DFT results

Calculations on VRu2Be (Fm-3m) with r²SCAN yield a G of 98.4 GPa and a Young's modulus E of 262 GPa.
With r²SCAN, we obtain for Na2HgTe (Fm-3m) a G of 14 GPa and a Young's modulus E of 35 GPa.
Calculations on SrAgSeF (P4/nmm) with r²SCAN+rVV10 yield a G of 31 GPa and a Young's modulus E of 79 GPa.
Calculations on IrAu3Zn4 (Pmm2) with r²SCAN yield a G of 41 GPa and a Young's modulus E of 113 GPa.
Calculations on CuGaGeS4 (I-4) with r²SCAN yield a G of 34 GPa and a Young's modulus E of 83 GPa.
With r²SCAN+rVV10, we obtain for NaInP2 (P2_1) a G of 14 GPa and a Young's modulus E of 37 GPa.
With r²SCAN, we obtain for La3SnN (Pm-3m) a G of 44 GPa and a Young's modulus E of 111 GPa.
Calculations on TaFeB (P-62m) with GGA-PBE yield a G of 172.2 GPa and a Young's modulus E of 426 GPa.
With r²SCAN+rVV10, we obtain for PrThAsSe (R3m) a G of 40 GPa and a Young's modulus E of 105 GPa.
With GGA-PBE, we obtain for ReBeB (Pnma) a G of 186 GPa and a Young's modulus E of 460 GPa.
Calculations on La2NiCuZn2 (Pmc2_1) with GGA-PBE yield a G of 17 GPa and a Young's modulus E of 48 GPa.
With GGA-PBE, we obtain for ZrMnSiH (P4/nmm) (no spin) a G of 47 GPa and a Young's modulus E of 127 GPa.
Calculations on TlVMo3S8 (R-3m) with r²SCAN+rVV10 yield a G of 26 GPa and a Young's modulus E of 66 GPa.
Calculations on α-MoSi2 (I4/mmm) with r²SCAN yield a G of 196 GPa and a Young's modulus E of 454 GPa. In the lab, it shows a shear modulus of 191 GPa and a Young's modulus of 414 GPa (tetragonal).
With GGA-PBE, we obtain for Ni2SiSe (P-6m2) a G of 51 GPa and a Young's modulus E of 135 GPa.
Calculations on rock-salt EuSe (Fm-3m) with r²SCAN yield a G of 34.1 GPa and a Young's modulus E of 82 GPa.